Q: What does DFT-PBEsol give for S5Sn4Sr (No. 71)?
A: The volume is 24 Å³ per atom.

Q: What does DFT-r2SCAN give for Ir8PdPt (P4/m)?
A: The volume is 14 Å³ per atom.

Task: estimate the optB88-vdW result for KLuO2 (R-3m).
Answer: volume 15 Å³ per atom

Task: estimate the PBEsol+D3 result for Rb2AuH5 (I4mm).
Answer: volume 18 Å³ per atom

Task: estimate the optB86b-vdW result for HfPd3 (No. 221).
Answer: volume 16 Å³ per atom
In experiments on HfPd3 (P63/mmc), the volume is 15.57 Å³/atom (diffraction).

Task: estimate the DFT-PBEsol result for AlCu (No. 6).
Answer: volume 13 Å³ per atom
In experiments on AlCu (C2/m), the volume is 14.03 Å³/atom (diffraction).

Task: estimate the DFT (LDA) result for Sc2MoAl2Ga (C2/m).
Answer: volume 17 Å³ per atom

Q: What does DFT-PBEsol give for V3Zn6Al2Ga (C2/m) (-1.5% biaxial strain in the (001) plane)?
A: The volume is 13 Å³ per atom.

Task: estimate the Stillinger-Weber (force field) result for Cd2HgS2Se (No. 44).
Answer: volume 26 Å³ per atom

Q: What does CHGNet 0.3.0 (machine-learned potential) give for Ru2Si (No. 225) (P = 4 GPa)?
A: The volume is 15 Å³ per atom.

Task: estimate the MACE-MPA-0 (machine-learned potential) result for Ba3BeN2Se (No. 123).
Answer: volume 26 Å³ per atom

Q: What does DFT (LDA) give for Al4AsP3 (P3m1)?
A: The volume is 21 Å³ per atom.

Task: estimate the DFT-r2SCAN result for AsCdPPb (No. 160).
Answer: volume 29 Å³ per atom

Task: estimate the PET-OMat-S (machine-learned potential) result for Ga2LiPd (No. 225).
Answer: volume 15 Å³ per atom
In the lab, Ga2LiPd (Fm-3m) shows a volume of 13.87 Å³/atom (diffraction).

Q: What does LAK give for Hf3In2Ru (No. 123)?
A: The volume is 21 Å³ per atom.

Task: estimate the HSEsol result for BHf5N4 (No. 87) (P = 1.5 GPa).
Answer: volume 12 Å³ per atom

Task: estimate the HSE12s+SOC result for Au2BiIn (No. 6) (P = 8 GPa).
Answer: volume 21 Å³ per atom

Q: What does WC give for CaIn2Se4 (I422)?
A: The volume is 27 Å³ per atom.

Task: estimate the GFN1-xTB (tight binding) result for AlAsGaIn2P3 (No. 8) (+1% (010) biaxial strain).
Answer: volume 24 Å³ per atom

Q: What does rigid-ion Morse (force field) give for rock-salt barium monoxide (+1% (001) biaxial strain)?
A: The volume is 21 Å³ per atom.

Task: estimate the BEEF-vdW result for CaF4Sr (No. 123).
Answer: volume 16 Å³ per atom

Q: What does DFT-PBEsol give for chalcostibite copper antimony disulphide ([001] axis strained uniaxially by +0.5%)?
A: The volume is 20 Å³ per atom.
Experiment gives unstrained CuSbS2 (Pnma) a volume of 20.70 Å³/atom (diffraction).

Task: estimate the HSE06+D3(BJ) result for LiHgI3 (C2/m).
Answer: volume 34 Å³ per atom

Q: What does rSCAN give for GePbPt2Ti2 (No. 160)?
A: The volume is 19 Å³ per atom.